Task: estimate the GGA-PBEsol result for a (001)-oriented slab of DyTiGe (about 8 Å thick).
Answer: length of lattice vector a 4.013 Å, mean NN distance 2.791 Å and thickness d from the bottommost to the topmost atom 5.196 Å

Task: estimate the r²SCAN result for As at the Sb position (site 8 of 8) in InGa₇Sb₈ [Cm] (1 in 24).
Answer: length of lattice vector a 7.546 Å, cell length b 4.359 Å, c 28.64 Å, average distance from the dopant site to its 4 nearest neighbors 2.518 Å and relative variation of the volume per atom -0.833 %

Q: What does r²SCAN give for Sb at the Sn position in SnGeBi₂Se₅ [Cm] (1 in 4)?
A: The length of lattice vector a is 13.26 Å, the cell length b is 5.917 Å, the c is 9.348 Å, the average distance from the dopant site to its 6 nearest neighbors is 2.937 Å and the relative variation of the volume per atom is -0.579 %.

Task: estimate the r²SCAN result for TiNbCN [C2/m].
Answer: length of lattice vector a 9.785 Å, cell length b 4.358 Å, c 8.759 Å, calculated density 6.633 g/cm³, mean NN distance 2.133 Å and angle between the a and c axes of the conventional cell 116.6 degrees

Q: What does r²SCAN give for W₃CoB₃ [Cmcm]?
A: The length of lattice vector a is 3.167 Å, the cell length b is 8.412 Å and the c is 10.73 Å.
In the lab, it shows a = 3.173, b = 8.422, c = 10.728 Å (on the paper's own axes).

Q: What does r²SCAN give for YNiB₄ [I4/mmm]?
A: The length of lattice vector a is 7.511 Å and the c is 8.508 Å.
As measured, YNiB4 (I4/mmm) has a = 7.535, c = 8.526 Å (298 K).

Q: What does r²SCAN give for CaLa2SnN [P2/m]?
A: The length of lattice vector a is 4.951 Å, the cell length b is 5.091 Å and the c is 5.095 Å.

Task: estimate the r²SCAN result for ZrPdZn₁₁ [P1̄].
Answer: length of lattice vector a 5.067 Å, cell length b 6.635 Å and c 6.641 Å